When PbCdSSe (R3m) is calculated with r²SCAN, the theoretical largest Eg near the Fermi energy is 1.465 eV and the theoretical E_LUMO − E_HOMO is 1.465 eV. When TiSiO4 (P2) is calculated with SevenNet-0+D3(BJ) (machine-learned potential), the volume per atom is 16 Å^3/atom. When the (110) surface plane of CNa (I4_1/acd, no. 142) (film 12.0 angstroms in thickness) is calculated with GGA-PBE, the theoretical minimum direct band gap is 3.231 eV. We ran r2SCAN+D3(BJ) on SSeSn (P3m1, no. 156) and found that its theoretical largest Eg near the Fermi energy is 0.900 eV and its theoretical E_LUMO − E_HOMO is 0.900 eV. Measurements on SSeSn (alloy, P-3m1) find a band gap of 1.59 eV (nanostructure, diffuse reflectance).